Calculated properties

GGA-PBEsol gives the (10-10) surface of K2GeF6 (P-3m1) (9.7 Å film) an ionization potential of 7.4 eV.
GGA-PBE gives the (110) surface of ZnTe (F-43m) (13.0 Å film) an ionization potential of 5.1 eV. As measured, it has an ionisation energy of 5.76 eV ((110) face).
r²SCAN gives the (11-20) face of Al2PAs (P3m1) (d_slab = 7.9 Å) an ionization potential of 5.9 eV.
GGA-PBEsol predicts that the (110) face of YSc4N5 (I4/m) (d_slab = 5.1 Å) has an ionization potential of 3.9 eV.
r²SCAN gives the (100) face of CdHg4S5 (Imm2) (d_slab = 8.3 Å) an ionization potential of 5.9 eV.
HSE predicts that a 2D sheet of Sb2Te3 (diantimony tritelluride) (R-3m) (number of layers: 1) has an ionization potential of 5.1 eV.
GGA-PBE gives the (010) surface of TaTiO4 (Cmmm) (3.4 Å film) an ionization potential of 5.6 eV.
LAK predicts that the (111) face of Cs2GeCl6 (caesium hexachlorogermanate) (Fm-3m) (d_slab = 5.7 Å) has an ionization potential of 7.0 eV.